Calculated properties

Formula & Symmetry & Case & measured & Theory & Remark & Result \\
\hline
ordered NbSnTe1.5S1.5Se & Cm & - & - & hybrid DFT (HSE06) & doubtful: it includes the strain energy of another functional's geometry & formation enthalpy -0.50 eV per atom \\
RhSrBaO3 & C2/m & S atom occupying an O lattice site (site 2 of 3), 1 out of 18 & - & WC & - & DOS near E_F (about ±0.4 eV) 0.465 states/eV per atom \\
SnPbSe2 & P4/nmm & (101) face, film thickness 8.0 Å & - & DFT (r2SCAN) & - & conduction band minimum below the vacuum level 3.43 eV \\
Hf3ZrBi2As2 & P3m1 & (11-20) surface, 3.9 Å film & - & WC & - & work function Φ 4.38 eV \\
Ga3Al5PAs7 & Pm & neutral Al vacancy (site 2 of 5), 32-atom cell & - & DFT (PBEsol) & - & theoretical widest gap in the density of states around E_F 1.148 eV; theoretical occupied-unoccupied gap 0.000 eV \\
Bi2Mn2Ba & P2_1/m & - & Bi2Mn2Ba (ThCr2Si2-type, I4/mmm): ordered moment 3.83 μB (single crystal, for Mn, 4 K, single-crystal neutron diffraction) & DFT (r2SCAN) & not the ground state & DOS near E_F (about ±0.4 eV) 0.441 states/eV per atom; spin polarisation of the electronic states near the Fermi level 8.70 %; Hill-averaged shear modulus G_H 20.32 GPa; VRH Young's modulus 51.65 GPa; largest atomic spin magnetic moment 4.386 μB; VRH Poisson's ratio 0.271 \\
ZrNb5Au2 & P-4m2 & - & - & MACE-MPA-0 (machine-learned potential) & - & atomic volume 18.2 Å³ per atom \\
Bi4In2Ba3 & - & (010) slab, thickness ≈ 7 Å, indices referred to the ordered cell & - & DFT (PBEsol) & - & lattice constant a 8.160 Å; b 16.89 Å; mean distance to the closest neighbouring atom 3.121 Å; distance between the outermost atomic planes 5.410 Å \\